Simulation summary

HgBr in Fm-3m was studied in rev-vdW-DF2, where its density of states within about 0.2 eV of the Fermi level equals 0.590 states/eV per atom, its mean Fermi velocity equals 6.240 10⁵ m/s and its energy relative to the I4/mmm structure equals 222.0 meV/atom.

BaTiO2S in P4/mmm was studied in PBEsol, where its lattice constant a equals 4.085 Å, its lattice constant c equals 4.761 Å, its density equals 5.211 g/cm³, its mean distance to the nearest neighbour equals 2.279 Å, its shortest distance from O to its first shell of neighbours equals 2.042 Å and its longest distance from O to its first shell of neighbours equals 2.042 Å.

Within optB88-vdW, t-Se (+1.6% biaxial strain parallel to (0001)) is found to have a volume of 26.9 Å³ per atom. Experiment gives unstrained Se (P3221) a volume of 27.10 Å³/atom (diffraction).

Within PBE, NiCo2Al6 in P4/mmm (at a pressure of 4 GPa) is found to have a lattice constant a of 4.082 Å, a lattice constant c of 7.884 Å, a density of 4.279 g/cm³ and a mean distance to the nearest neighbour of 2.420 Å.

Au2InSn in P4/mmm was studied in r2SCAN+rVV10 (remark: doubtful), where its density of states within about 0.2 eV of the Fermi level equals 0.317 states/eV per atom.

Within SevenNet-l3i5+D3(BJ) (machine-learned potential), Li2TaNbO6 in R-3 is found to have a shear modulus (Hill average) of 82.42 GPa, a Young's modulus (Hill average) of 207.2 GPa, an elastic constant C11 of 246.6 GPa, an elastic constant C12 of 64.00 GPa, an elastic constant C13 of 103.5 GPa and an elastic constant C33 of 246.9 GPa.

Within PBEsol, YAlO3 in R-3 (at a pressure of 4.5 GPa) is found to have a volume of 10.9 Å³ per atom. Experiment gives YAlO3 (P63/mmc) at ambient pressure a volume of 12.34 Å³/atom (diffraction).

Sn4ZnSe5 in I4/mmm was studied in LAK, where its computed band gap equals 0.21 eV.

Within r2SCAN, Ti2CN in Pmm2 ([010] axis strained by +1.6%, remaining dimensions unchanged) is found to have a density of states within about 0.2 eV of the Fermi level of 0.638 states/eV per atom, a mean Fermi velocity of 2.483 10⁵ m/s, an energy relative to the unstrained cell of 3.484 meV/atom and a uniaxial stress, positive in tension of 7.026 GPa.

Within PET-OMat-S+D3(BJ) (machine-learned potential), InGaSb2 in Pmc21 is found to have a formation energy of -0.05 eV per atom.

Within PBEsol, SiGe5P8 in Pm (at a pressure of 3 GPa) is found to have a volume of 20.9 Å³ per atom.

Within PBEsol, Hf2NiCu in Amm2 is found to have a longest distance from Hf to its first shell of neighbours of 2.735 Å.

Within PBE, Ba2Ca3FeAl8 in R3m is found to have a largest spin moment on one atom of 2.360 μB.

InGa3Al2P6 in Cm was studied in PBE, where its mean electron effective mass equals 0.13 electron masses.

Within PBE, MoCr2CoB3 in Cmcm is found to have a net magnetic moment of 0.00 μB per atom.

Within PBEsol, GeSi4C5 in Imm2 (remark: doubtful) is found to have a mean electron effective mass of 0.29 electron masses.

Within rigid-ion Morse (force field), Zn2SnGeO6 in R3 is found to have a volume of 10.4 Å³ per atom.

Within PBEsol, RuCoPtNi in Pmm2 (on the lattice of FeCoPtNi) (remark: doubtful) is found to have a net magnetic moment of 0.27 μB per atom.

LiBiNF in R3m was studied in PBE+D3(BJ) (remark: without LO-TO splitting), where its highest zone-center phonon frequency equals 492 cm⁻¹.

Within LDA, HfN in P63/mmc (remark: doubtful) is found to have a volume of 11.2 Å³ per atom. In experiments on HfN (Fm-3m), the volume is 11.53 Å³/atom (diffraction).

Within PBEsol, Ca3PbSe in Pm-3m (at a pressure of 1 GPa) is found to have a volume of 31.1 Å³ per atom.

Within r2SCAN, La5YO9 in R3 is found to have a mean electron effective mass of 1.23 electron masses.

AlB5N6 in Amm2 (at a pressure of 8 GPa) was studied in rev-vdW-DF2, where its computed smallest direct gap equals 2.568 eV.

LuYO3 in P3m1 (+0.5% strain applied along the [11-20] axis) was studied in AM05, where its energy relative to the unstrained cell equals 0.050 meV/atom and its uniaxial stress, positive in tension equals 0.325 GPa.

Within PBE+D3(BJ), SnSeTe in P63mc is found to have a density of states within about 0.2 eV of the Fermi level of 0.576 states/eV per atom.

Within PBE, wurtzite ZnO in P63mc is found to have a lattice constant a of 3.279 Å, a lattice constant c of 5.294 Å, a density of 5.481 g/cm³, a mean distance to the nearest neighbour of 1.999 Å, a shortest distance from Zn to its first shell of neighbours of 1.999 Å and a longest distance from Zn to its first shell of neighbours of 2.007 Å. As measured, it has a = 3.24, c = 5.196 Å (wurtzite) and a density of 5.675 g/cm³ (wurtzite, 298 K, X-ray).

zinc-blende GaN in F-43m was studied in LDA, where its shear modulus (Hill average) equals 111.0 GPa, its Young's modulus (Hill average) equals 281.6 GPa, its elastic constant C11 equals 287.8 GPa, its elastic constant C12 equals 159.2 GPa and its elastic constant C44 equals 160.1 GPa. When it is measured, the C11 is 285 GPa (4.7 K, picosecond acoustics). When GaN (F-43m) is measured, the Young's modulus is 293 GPa (film, Berkovich nanoindentation), the C12 is 149 GPa (film, 515 nm, 295 K, surface Brillouin scattering) and the C44 is 157.7 GPa (film, 515 nm, 295 K, surface Brillouin scattering). When GaN (P63mc) is measured, the shear modulus is 118 GPa.

TaCr2 in P63/mmc (+1.2% biaxial strain in the (11-20) plane) was studied in PBE, where its volume equals 14.1 Å³ per atom. In the lab, unstrained TaCr2 (P63/mmc) shows a volume of 14.11 Å³/atom (diffraction).

Within PET-OMAD-S (machine-learned potential), VPdGe in P4/nmm (remark: without LO-TO splitting) is found to have a highest zone-center phonon frequency of 292 cm⁻¹.

ZnCu3S4 in P4mm was studied in PBE (remark: doubtful: it includes the strain energy of another functional's geometry), where its formation energy equals -0.06 eV per atom.

In3Cu5O4 in Cm (-1% biaxial strain parallel to (010)) was studied in PBEsol, where its energy relative to the unstrained cell equals 0.852 meV/atom and its mean in-plane stress, positive in tension equals -0.772 GPa.

NaLaZr2O6 in P4/mmm was studied in HSE06, where its computed smallest direct gap equals 4.889 eV.